- monoclinic LiYI₄ in C2/m: DD-PBE0+SOC calculated band gap E_g 3.64 eV
- trigonal Ge₂In₂STe₄ in P3̄m1: rVV10 electronic DOS in a window of about ±0.2 eV centered on the Fermi energy 0.269 states/eV per atom
- NaCdTeI in R3m: WC mean atomic volume 31.2 Å3/atom
- cubic Cs₂LiTlCl₆ in Fm3̄m, +1.5% (001) biaxial strain: HISS calculated E_g (direct) 3.405 eV
- orthorhombic magnesium selenate in Pmn2₁: PBEsol longitudinal wave velocity of the polycrystalline aggregate 5.641 km s⁻¹, transverse acoustic velocity v_T in polycrystalline form 3.212 km s⁻¹, elastic Debye temperature θ_D 466.5 K
- monoclinic Li₃SbSeS₃ in Cm: HSE06 formation energy per atom -0.93 eV atom⁻¹
- tetragonal Cd₂Hg₂ZnS₅ in I4̄m2: PET-OMat-S (machine-learned potential) Voigt–Reuss–Hill shear modulus 18.71 GPa, VRH-averaged elastic modulus E 50.36 GPa, elastic stiffness coefficient c11 84.77 GPa, elastic stiffness coefficient c12 29.92 GPa, elastic stiffness coefficient c13 47.77 GPa, elastic stiffness coefficient c33 69.67 GPa
- trigonal Pt₃Au₂Cu in P3̄m1: HSEsol mean atomic volume 15.0 Å3/atom
- orthorhombic In₃Ga₃PAs₅ in Pmm2: r2SCAN lowest zone-centre optic mode frequency (negative when imaginary) 48.26 cm-1
- Rb2Zn2OSe2 in C2/m, +1% uniaxial strain along [100]: TASK calculated band gap E_g 3.80 eV
- tetragonal cadmium thioaluminate in P4̄2m, fixed MgAl₂S₄ cell: HSE06 calculated E_g (direct) 3.781 eV [experiment: unstrained CdAl2S4 (I-4): band gap 3.82 eV (single crystal, 295 K, transmittance and reflectance)]
- half-Heusler MgPtSb in F4̄3m: PBEsol lowest zone-centre optic mode frequency (negative when imaginary) 137.2 cm-1